DFT results

As measured, Tl3TaS4 (I-43m) has an optical gap of 2.6 eV (optical transmittance edge). According to HSE, Tl$_3$TaS$_4$ (I$\bar{4}$3m) has a calculated minimum direct band gap of 3.441 eV.
According to PET-MAD-S 1.6 (machine-learned potential), In$_6$PSb$_5$ (P3m1) has a lowest zone-center optical phonon frequency (negative if imaginary) of 22.18 cm⁻¹, a Tr(κ$_L$)/3 at room temperature of 8.808 W/m·K, a basal-plane (⊥ c) lattice thermal conductivity at room temperature of 9.272 W/m·K, a κ$_L$,c(300 K) of 7.880 W/m·K and a Tr(κ$_L$)/3 at room temperature with zero isotopic mass variance of 8.848 W/m·K.
At the HSE level, ZrV$_5$W$_2$ (I4/mmm) shows a density of states within about 0.2 eV of the Fermi energy of 1.214 states/eV per atom.
According to r²SCAN, HfTa2V3C3 (P3m1) has a crystallographic density D$_x$ of 10.60 g/cm^3, an average nearest-neighbour interatomic distance of 2.103 Å, a unit cell dimension a of 3.032 Å, a cell parameter along the c axis of 14.35 Å and a ⟨d$_{NN}$⟩ (Hf site, 3-fold coordination) of 2.255 Å.
Experimentally, unstrained Nb (Im-3m) has a volume of 18.07 Å³/atom (diffraction). According to EAM (force field), Nb (Im$\bar{3}$m) (+1% biaxial strain in the (001) plane) has a volume per atom of 18.3 Å³/atom.
According to GGA-PBEsol, LiAgAl$_2$Te$_4$ (I$\bar{4}$) has a Debye temperature from elastic wave velocities of 190.8 K.
According to LDA (VWN), L21 ScPt$_2$In has a density of states within about 0.2 eV of the Fermi energy of 0.461 states/eV per atom and an average band velocity magnitude at E$_F$ of 7.361 10⁵ m/s.
Experimentally, Sn2TiO4 (P42/mbc) has a band gap of 1.5 eV (powder, surface photovoltage spectroscopy). According to CAM-B3LYP, Sn$_2$TiO$_4$ (P$\bar{3}$m1) has a calculated minimum direct band gap of 5.690 eV, a G$_{VRH}$ of 24.16 GPa, a VRH Young's modulus of 65.61 GPa, a c$_{11}$ of 86.70 GPa, a c$_{12}$ of 56.68 GPa and a c$_{13}$ of 65.91 GPa.